{"formula": "SiO2", "sg": "#20", "xc": "r2SCAN", "remark": "without LO-TO splitting", "highest optical phonon frequency at Γ [cm-1]": 1262, "lab value": "SiO2 (P42/mnm): highest zone-centre phonon = 966.2 cm⁻¹ (Raman)"}
{"formula": "FeNb11", "sg": "#71", "xc": "SevenNet-0 (machine-learned potential)", "remark": "without LO-TO splitting", "highest optical phonon frequency at Γ [cm-1]": 194}
{"formula": "Ga4SrO7", "sg": "#15", "case": "+1.5% uniaxial strain along [010]", "xc": "r2SCAN+D3(BJ)-ATM", "remark": "without LO-TO splitting", "highest optical phonon frequency at Γ [cm-1]": 825}
{"formula": "Ba4P2O", "sg": "#64", "xc": "PBEsol", "remark": "without LO-TO splitting", "highest optical phonon frequency at Γ [cm-1]": 385}
{"formula": "GaZn2Ca3", "sg": "#123", "case": "+1% biaxial strain in the (100) plane, other dimensions held", "xc": "PBEsol", "remark": "without LO-TO splitting", "highest optical phonon frequency at Γ [cm-1]": 173}
{"formula": "Rh5CoMoGe", "sg": "#47", "xc": "PET-OMat-S (machine-learned potential)", "remark": "without LO-TO splitting", "highest optical phonon frequency at Γ [cm-1]": 240}
{"formula": "Sr2SeH2", "sg": "#139", "xc": "PET-OMAD-S (machine-learned potential)", "remark": "without LO-TO splitting", "highest optical phonon frequency at Γ [cm-1]": 935}
{"formula": "AlWTaTi", "sg": "#216", "xc": "LDA", "remark": "without LO-TO splitting", "highest optical phonon frequency at Γ [cm-1]": 328}
{"formula": "ZrCu2Cl6", "sg": "#148", "xc": "PET-OMat-S+D3(BJ) (machine-learned potential)", "remark": "without LO-TO splitting", "highest optical phonon frequency at Γ [cm-1]": 317}
{"formula": "Ga2CS", "sg": "#122", "case": "-2.4% biaxial strain in the (100) plane", "xc": "PBEsol", "remark": "without LO-TO splitting", "highest optical phonon frequency at Γ [cm-1]": 712}
{"formula": "ZrHf2S2Se4", "sg": "P3m1", "case": "on the lattice of ZrPt2S2Se4", "xc": "r2SCAN+D3(BJ)", "remark": "without LO-TO splitting", "highest optical phonon frequency at Γ [cm-1]": 338}
{"formula": "GaAgTe2", "sg": "#122", "case": "-0.75% uniaxial strain along [110]", "xc": "r2SCAN", "remark": "without LO-TO splitting", "highest optical phonon frequency at Γ [cm-1]": 201}
{"formula": "ordered Ca3In0.5Ga0.5O", "sg": "#225", "case": "at 2 GPa", "xc": "r2SCAN", "remark": "without LO-TO splitting", "highest optical phonon frequency at Γ [cm-1]": 351}
{"formula": "CuLuOS", "sg": "#166", "xc": "PBEsol", "remark": "without LO-TO splitting", "highest optical phonon frequency at Γ [cm-1]": 481}
{"formula": "BaZrN2", "sg": "P4/nmm", "xc": "HSE06", "remark": "without LO-TO splitting", "highest optical phonon frequency at Γ [cm-1]": 729}
{"formula": "CrSi2", "sg": "#70", "case": "+3% biaxial strain in the (001) plane, other dimensions held", "xc": "r2SCAN", "remark": "without LO-TO splitting", "highest optical phonon frequency at Γ [cm-1]": 476, "lab value": "CrSi2 (P6222): highest zone-centre phonon = 456 cm⁻¹ (the highest Raman-active mode, at 295 K, by Raman spectroscopy, on a single crystal)"}